[r²SCAN+rVV10] BeRu (Pm-3m, cubic): mean atomic volume = 10.6 A^3/atom
[r²SCANh] NbAlCa2O6 (I4/m, tetragonal): mean atomic volume = 11.0 A^3/atom
[r²SCAN+rVV10] Cu4NbS4Cl (P21): mean atomic volume = 19.0 A^3/atom
[r²SCAN+U] NiSr2PoO6 (C2/m, monoclinic): mean atomic volume = 13.2 A^3/atom
[PBE0] Tl4RbF5 (R3, rhombohedral): mean atomic volume = 30.1 A^3/atom
[r²SCAN+rVV10] BaBiO2Cl (P4/mmm): mean atomic volume = 20.9 A^3/atom
[r2SCAN] TiLuSiH (P4/nmm, tetragonal): mean atomic volume = 14.8 A^3/atom
[r2SCAN] KGaTe2 (I-42d): mean atomic volume = 36.4 A^3/atom
[PBE] IrTa4B4 (C2/m, monoclinic): mean atomic volume = 11.7 A^3/atom
[r2SCAN] Sn6Pt4Sb3Te3 (R3, rhombohedral): mean atomic volume = 26.7 A^3/atom
[r2SCAN] orthorhombic BaSi2 (Pnma, orthorhombic): mean atomic volume = 29.5 A^3/atom; vs measured: volume 29.03 Å³/atom (diffraction)
[PBE] Au2Rb3Cs3Te2 (R3, rhombohedral): mean atomic volume = 59.9 A^3/atom
[PBE] Ni2GeSi (P21/m): mean atomic volume = 13.0 A^3/atom
[r2SCAN] La2Hf5O13 (P1): mean atomic volume = 12.5 A^3/atom
[PBE] MoCs2O4 (Fddd, orthorhombic): mean atomic volume = 26.1 A^3/atom; vs measured: MoCs2O4 (Pnma): volume 23.15 Å³/atom (diffraction)
[PBE] AuCs2P (Cmcm, orthorhombic): mean atomic volume = 36.6 A^3/atom